DFT results

ScSnTe in P4/nmm (-0.5% biaxial strain in the (001) plane) was studied in HSE06, where its theoretical band gap equals 0.00 eV.
Ga₂S₂Te in R3m, no. 160 was studied in MGGAC, where its theoretical band gap equals 0.00 eV.
Within rev-vdW-DF2, ZrAuPb in P-6m2 is found to have a theoretical band gap of 0.00 eV.
Within r2SCAN, LiRb2TeF in P4/mmm is found to have a theoretical band gap of 1.43 eV.
Within HISS, In₇PAs₆ in R3m, no. 160 is found to have a theoretical band gap of 0.92 eV.
Within HISS, Si3C in P3m1 (at 20 GPa) is found to have a theoretical band gap of 0.00 eV.
γ-gallium selenide (+1.6% uniaxial strain along [11-20]) was studied in HSE06+D3, where its theoretical band gap equals 1.75 eV. Experimentally, unstrained GaSe (R3m) has a band gap of 2.01 eV (295 K, photoluminescence peak).
alpha-Bi₂SeO₅ (+4.5% biaxial strain in the (001) plane) was studied in HSE06+D3(BJ), where its theoretical band gap equals 4.18 eV.